We ran r2SCAN on glaserite-type K₁.₅Na₀.₅CrO₄ (+3% uniaxial deformation along [0001]) and found that its mean electron effective mass is 5.27 m_e.

We ran GLLB-SC on ordered WS₁.₅Se₀.₅ (P3m1, No. 156) and found that its mean electron effective mass is 0.51 m_e.

When In1 O3 Sc1 (R-3c, No. 167) is calculated with r2SCAN, the mean electron effective mass is 0.37 m_e.

We ran PBEsol on Bi1 Ga1 In2 O6 (R3, No. 146) and found that its mean electron effective mass is 0.53 m_e.

When ordered In₀.₇₅Ga₀.₂₅P (P-43m, No. 215) ((001) biaxial strain, ε = -1%) is calculated with PW91, the mean electron effective mass is 0.07 m_e.

When Al1 In1 O5 Zn2 (P6₃/mmc, No. 194) is calculated with r2SCAN+rVV10, the mean electron effective mass is 0.28 m_e.

We ran PBE on ordered Ge₀.₅Si₀.₅S₂ (I-4, No. 82) and found that its mean electron effective mass is 0.81 m_e.

We ran PBEsol on As2 Ca2 O1 Sr2 (Imm2, No. 44) and found that its mean electron effective mass is 0.25 m_e.

When ordered CsSnCl₁.₅Br₁.₅ (P4mm, No. 99) is calculated with r2SCAN, the mean electron effective mass is 0.17 m_e.

When Al2 La1 Lu1 O6 (I-42m, No. 121) is calculated with r2SCAN, the mean electron effective mass is 0.69 m_e.

We ran PBEsol on Cu2O (Pn-3m) (+2.4% biaxial strain in the (110) plane, other dimensions held) and found that its mean electron effective mass is 0.93 m_e. Measurements on unstrained Cu2O (cuprite, Pn-3m) find an electron mass of 0.99 m_e.

When Ba1 Cd1 O8 W2 (I-4, No. 82) is calculated with LDA, the mean electron effective mass is 0.80 m_e.

We ran GFN1-xTB (tight binding) on B4 N3 P1 (Cm, No. 8) (+1.2% shear, axes [010] and [100]) and found that its mean electron effective mass is 1.92 m_e.

When sinoite (disilicon dinitride oxide) (at a pressure of 5 GPa) is calculated with revPBE+D3, the mean electron effective mass is 0.63 m_e.

When Mg2AlTaO6 (P4/mmm) is calculated with PBEsol, the mean electron effective mass is 0.33 m_e.

We ran PBEsol on 21R-SiC (R3m) (+1.6% biaxial strain in the (10-10) plane, other dimensions held) and found that its mean electron effective mass is 0.45 m_e. When unstrained SiC (phase not stated) is measured, the electron mass is 0.6 m_e (mean value).

We ran RPBE on ordered Ba₀.₅Sr₀.₅Bi₂O₆ (P2/m, No. 10) and found that its mean electron effective mass is 0.44 m_e.

We ran PBEsol on ordered In₁.₅Al₀.₅O₃ (R3, No. 146) and found that its mean electron effective mass is 0.18 m_e.

When Al7 As2 P3 Sb2 (R3m, No. 160) is calculated with PBEsol (remark: doubtful: the gap is so narrow that the bands may be inverted), the mean electron effective mass is 0.34 m_e.

We ran PBEsol on K1 Na1 O3 Ti1 (C2/c, No. 15) (-3% uniaxial deformation along [010]) (remark: doubtful) and found that its mean electron effective mass is 2.89 m_e.

When Mg1 O7 Zn6 (Imm2, No. 44) ((001) biaxial strain, ε = +2%) is calculated with PBE+D3(BJ), the mean electron effective mass is 0.18 m_e.

When Ba1 Mg1 O1 S1 (R3m, No. 160) is calculated with PBEsol, the mean electron effective mass is 0.31 m_e.

We ran PBEsol on Ge1 O7 Sc2 Si1 (Cm, No. 8) and found that its mean electron effective mass is 2.21 m_e.

When a 2D sheet of Mo1 S3 Se3 W2 is calculated with PBE, the mean electron effective mass is 0.43 m_e.

We ran PBEsol on ordered Hf₀.₂₅Ti₀.₇₅O₂ (C2/m, No. 12) (+2.25% shear, axes [100] and [010]) (remark: doubtful) and found that its mean electron effective mass is 0.90 m_e.

When ordered Sc₀.₅In₀.₅N (P4/mmm, No. 123) is calculated with PBE, the mean electron effective mass is 0.11 m_e.

We ran PBE on HfGeO4 (Cmmm) (+2% biaxial strain in the (001) plane, other dimensions held) and found that its mean electron effective mass is 0.34 m_e.

We ran PBEsol+D3(BJ) on Li8S3O (Pm-3m) (+2.25% biaxial strain in the (001) plane) and found that its mean electron effective mass is 0.51 m_e.

When ditantalum pentoxide (Pmmn, No. 59) ((100) biaxial strain, ε = -0.5%) is calculated with PBE, the mean electron effective mass is 0.47 m_e.

When Au1 Cu1 Hg1 I4 (P222, No. 16) (at the lattice parameters of AgCuHgI₄) is calculated with PBEsol, the mean electron effective mass is 0.16 m_e.

When CuPt-ordered GaP₀.₅As₀.₅ (under biaxial strain of +2.25% in the (0001) plane, other dimensions fixed) is calculated with GLLB-SC, the mean electron effective mass is 0.06 m_e.

We ran LDA on Al1 N4 Sc2 Y1 (Cm, No. 8) (remark: doubtful: the gap is so narrow that the bands may be inverted) and found that its mean electron effective mass is 0.25 m_e.